formula  symmetry  case  method  remark  result  experimental value
KNO3  R3m  +3% uniaxial strain along [1-100]  PBE  -  lattice constant a 5.634 Å; density 2.006 g/cc; average nearest-neighbour interatomic distance 1.586 Å; shortest bond length from N to its first coordination sphere 1.269 Å; maximum first-shell bond length around nitrogen 1.273 Å; average lateral strain -1.046 %  unstrained KNO3 (R3m): a = 5.487, c = 9.156 Å (diffraction); unstrained KNO3 (niter, aragonite type, Pnma): density = 2.105 g/cm³ (299 K, X-ray)
ordered GeS0.5Se0.5  -  two-dimensional crystal  r²SCAN+rVV10  doubtful: it relaxed to a cell whose proportions differ from the given one's by over 8%  calculated bandgap energy 1.8 eV  -
Mg4CuO5  I4/m, No. 87  -  PBE+D3(BJ)  doubtful  spin polarization ratio near the Fermi energy -63.73 %  -
WMo7Ir5Pt3  Pm, No. 6  +1% [001] uniaxial strain  PBEsol  -  density of electronic states g(E) within roughly 0.4 eV on either side of the Fermi level 0.592 states/eV per atom; ΔE vs. the undeformed cell 2.023 meV per atom; uniaxial stress (tension positive) 4.590 GPa  -
Nb5C6  P63/mcm, No. 193  -  PET-OMat-S (machine-learned potential)  without LO-TO splitting  highest phonon wavenumber at q = 0 (without LO–TO splitting) 678 cm-1  -
Sn2HfTiO6  Fm-3m  -  TPSS  -  mean atomic volume 13 Å3/atom  -
lanthanum scandium oxide (LaScO3)  P3m1, No. 156  -  PBEsol  -  ε_s 24  LaScO3 (Pnma): static permittivity = 30 (298 K)
CdCoF4  Cmmm, No. 65  -  PET-OMat-S (machine-learned potential)  -  Voigt–Reuss–Hill shear modulus 26.99 GPa; isotropic Young's modulus in the Voigt–Reuss–Hill (VRH) scheme 73.35 GPa  -
Ag3Cu3Al2  R-3m, No. 166  -  SevenNet-l3i5 (machine-learned potential)  -  formation enthalpy 0.0 eV/atom  -
Au2CuSn  Pmm2  -  MACE-MPA-0 (machine-learned potential)  -  formation enthalpy 0.0 eV/atom  -
Pd3Cd4  C2/m  -  PBE  -  formation enthalpy -0.2 eV/atom  -
MgS  F-43m  -  PET-OMAD-S (machine-learned potential)  -  mean atomic volume 23 Å3/atom  MgS (Fm-3m): volume = 17.61 Å³/atom (diffraction)